Simulation summary

CoNbTa (space group Fmmm) by DFT (r2SCAN) => magnetic moment per atom 0.00 μB per atom
ZrIr (space group Pm-3m) by DFT (r2SCAN) => magnetic moment per atom 0.00 μB per atom
BiSrSe2F (space group P4/nmm) by optB86b-vdW => magnetic moment per atom 0.00 μB per atom
RuAs4 (space group P21/c) by DFT (r2SCAN) => magnetic moment per atom 0.00 μB per atom
PtZnMgO4 (space group Imma) by DFT (r2SCAN) => magnetic moment per atom 0.00 μB per atom
Ba2TeCl2 (space group P-3m1) by r2SCAN+rVV10 => magnetic moment per atom 0.00 μB per atom
Bi2NiMnO6 (space group P21/c) by r2SCAN+rVV10 => magnetic moment per atom 0.50 μB per atom [measured: Bi2NiMnO6 (monoclinic rock-salt ordered double perovskite, C2): saturation moment per atom 0.41 μB (ceramic, 5 K, SQUID magnetometry)]
In5AgLa (space group P4/mmm) by r2SCAN+rVV10 => magnetic moment per atom 0.00 μB per atom
Ag2AlBS4 (space group I-4) by hybrid DFT (HSE06) => magnetic moment per atom 0.00 μB per atom
FeTiTe (space group F-43m) by DFT (PBEsol) => magnetic moment per atom 0.00 μB per atom
Mn9Zn3O16 (space group P-4m2) by DFT (r2SCAN) (remark: the magnetic order is undecided) => magnetic moment per atom 0.18 μB per atom
Ta2HfN (space group P4/nmm) by DFT (PBEsol) => magnetic moment per atom 0.00 μB per atom